Calculated properties

MnNaKO2 (Cccm, #66) was studied in PBE+U, where its formation energy equals -1.69 eV/atom. RbK3SeTe4 (R3m, #160) was studied in HSE06+D3(BJ), where its theoretical smallest direct gap equals 1.283 eV. Within rVV10, CrTiO2Br2 (Pmm2, #25) is found to have a theoretical band gap of 0.00 eV. Within HSE06@PBE, a freestanding sheet of ordered In0.75Ga0.25Se is found to have a theoretical smallest direct gap of 2.488 eV. Within DFT (PBEsol), W2Ta (Fmmm, #69) (uniaxial [001] strain of +1.2%) is found to have a lattice constant a of 3.172 Å, a lattice constant b of 4.516 Å, a lattice constant c of 13.66 Å, a density of 18.62 g/cm³, a mean distance to the nearest neighbour of 2.734 Å and a shortest distance from W to its first shell of neighbours of 2.721 Å. Within DFT (PBEsol), InCuO (C2/c) (at 8 GPa) is found to have a volume of 15.3 Å³/atom. Within DFT (PBE), rhombohedral antimony is found to have a volume of 31.9 Å³/atom. Experiment gives it a volume of 29.99 Å³/atom (78 K, diffraction). PbGeSeTe (P4/mmm, #123) was studied in PET-OMat-S (machine-learned potential), where its formation energy equals -0.19 eV/atom.